DFT results

Formula  Symmetry  expt.  Functional  Remark  Top optical phonon [cm⁻¹]
MgAl2O4  Cmcm  MgAl2O4 (cubic spinel, Fd-3m): highest zone-centre phonon = 768 cm⁻¹ (single crystal, confocal Raman)  r2SCAN+D4  without LO-TO splitting  814